{"compound": "Ga4Zn3", "space_group": "No. 148", "method": "r2SCAN meta-GGA", "spectral width of the hyperbolic regime [eV]": 0.00, "⟨ε2^inter⟩ (800–2500 nm)": 113}
{"compound": "Hf4FeRu3", "space_group": "Pmmm", "method": "r2SCAN meta-GGA", "11 component of the elastic stiffness tensor in Voigt notation [GPa]": 379, "12 component of the elastic stiffness tensor in Voigt notation [GPa]": 105, "13 component of the elastic stiffness tensor in Voigt notation [GPa]": 103, "22 component of the elastic stiffness tensor in Voigt notation [GPa]": 324, "23 component of the elastic stiffness tensor in Voigt notation [GPa]": 157, "33 component of the elastic stiffness tensor in Voigt notation [GPa]": 319}
{"compound": "Sc3In7", "space_group": "C2/m", "method": "r2SCAN meta-GGA", "Fermi-level density of states [per eV per atom]": 0.51}
{"compound": "ordered Hf0.5Ti0.5Ge2", "space_group": "No. 38", "method": "r2SCAN meta-GGA", "unscreened intraband plasma energy [eV]": 3.01, "lowest principal unscreened plasma frequency [eV]": 1.92, "lowest plasmon energy ħω_pl [eV]": 18.34, "αs (opaque sample) [%]": 43, "daylight transmission at 10 nm thickness [%]": 16, "spectral width of the hyperbolic regime [eV]": 0.00}
{"compound": "Cs2NpSe3", "space_group": "C2/m", "method": "r²SCAN+rVV10", "mean atoms-in-molecules (AIM) charge on Cs [e]": 0.77, "mean atoms-in-molecules (AIM) charge on Np [e]": 1.93, "mean atoms-in-molecules (AIM) charge on Se [e]": -1.16}
{"compound": "BeLa2NSi", "space_group": "No. 11", "method": "r2SCAN meta-GGA", "⟨ε2^inter⟩ (800–2500 nm)": 16}
{"compound": "La3MgC4", "space_group": "C2/m", "method": "r2SCAN meta-GGA", "cell volume per atom [A^3/atom]": 17.9}
{"compound": "CrNaS4Sn", "space_group": "No. 6", "method": "r2SCAN meta-GGA", "maximum local spin magnetic moment μ_spin within a sphere [μB]": 2.77}
{"compound": "Al3Y4", "space_group": "No. 191", "method": "r2SCAN meta-GGA", "mean atoms-in-molecules (AIM) charge on Y [e]": 0.82, "mean atoms-in-molecules (AIM) charge on Al [e]": -1.10}
{"compound": "B12KNp", "space_group": "No. 225", "method": "r2SCAN meta-GGA", "average Bader volume per K atom [Å^3]": 15.6, "average Bader volume per Np atom [Å^3]": 20.2, "average Bader volume per B atom [Å^3]": 9.0}
{"compound": "In3RhY8", "space_group": "No. 186", "method": "r2SCAN meta-GGA", "EFG tensor eigenvalue Vzz for Rh [×10²¹ V/m²]": 3.17, "Rh-site field-gradient asymmetry parameter": 0.00, "EFG tensor eigenvalue Vzz for In [×10²¹ V/m²]": 5.35, "In-site field-gradient asymmetry parameter": 0.76, "absolute value of the nuclear quadrupole coupling constant of indium [MHz]": 99.8, "highest zero-field quadrupole resonance frequency of the In nuclei [MHz]": 15.8}
{"compound": "Ba3C3N3Rh", "space_group": "No. 176", "method": "GW (G₀W₀@r²SCAN)", "computed smallest direct gap [eV]": 1.87, "quasiparticle weight at the valence band maximum": 0.76, "quasi-particle pole strength at the conduction band bottom": 0.77, "computed band gap with SOC [eV]": 1.29, "computed direct band gap with SOC [eV]": 1.87}
{"compound": "HfN5Y4", "space_group": "No. 79", "method": "r2SCAN meta-GGA", "ρ × λ (worst axis) [×10⁻¹⁶ Ω m²]": 26.6}
{"compound": "delafossite Se2TlYb", "method": "HSE06 hybrid DFT", "max abs(m) in Yb atomic spheres [μB]": 0.93}
{"compound": "HfTi3Sb2As2", "space_group": "P3m1", "method": "r2SCAN meta-GGA", "EFG tensor eigenvalue Vzz for Hf [×10²¹ V/m²]": -4.68, "Hf-site field-gradient asymmetry parameter": 0.00, "absolute value of the nuclear quadrupole coupling constant of hafnium [MHz]": 381, "highest zero-field quadrupole resonance frequency of the Hf nuclei [MHz]": 81.6}
{"compound": "RbY(SO4)2", "space_group": "P-3", "method": "HSE06 hybrid DFT", "computed band-gap energy [eV]": 7.63}
{"compound": "IrNi5Zr2", "space_group": "No. 55", "method": "r2SCAN meta-GGA", "minimum zirconium–nickel bond distance d_min [Å]": 2.62, "Ni–Ni nearest-neighbor distance [Å]": 2.64, "minimum nickel–iridium bond distance d_min [Å]": 2.66}
{"compound": "Al3C3W2Zr4", "space_group": "No. 15", "method": "r2SCAN meta-GGA", "ρ × λ (worst axis) [×10⁻¹⁶ Ω m²]": 51.0}
{"compound": "YFeSn2", "space_group": "P-1", "method": "r2SCAN meta-GGA", "unsigned on-site spin magnetic moment (Fe, w/ SOC) [μB]": 2.51}
{"compound": "Au4HfMn", "space_group": "No. 123", "method": "r2SCAN meta-GGA", "Js [T]": 0.46, "electron spin polarisation at εF [%]": 26}
{"compound": "strontium nickel molybdate", "space_group": "No. 14", "method": "HSE06 hybrid DFT", "computed band-gap energy [eV]": 3.51, "experiment": "Sr2NiMoO6 (I4/m): band gap 2.1 eV (nanostructure, optical absorption)"}
{"compound": "ordered Hf0.5Zr0.5Zn", "space_group": "No. 123", "method": "r2SCAN meta-GGA", "minimum hafnium–zinc bond distance d_min [Å]": 2.86, "minimum zirconium–zinc bond distance d_min [Å]": 2.86}
{"compound": "Sr2Re6S11", "space_group": "R-3c", "method": "r2SCAN meta-GGA", "5d-projected electron count per Re site in the occupied bands": 5.5, "occupied Re 5d band centre relative to the VBM [eV]": -3.64, "3p-projected electron count per S site in the occupied bands": 4.6, "occupied S 3p band centre relative to the VBM [eV]": -3.57}
{"compound": "B2K3O12Ta3", "space_group": "No. 189", "method": "r2SCAN meta-GGA", "dE_g/dP [meV/GPa]": 20.5, "computed volume deformation potential of the band gap aV [eV]": -3.39, "bulk modulus B [GPa]": 166}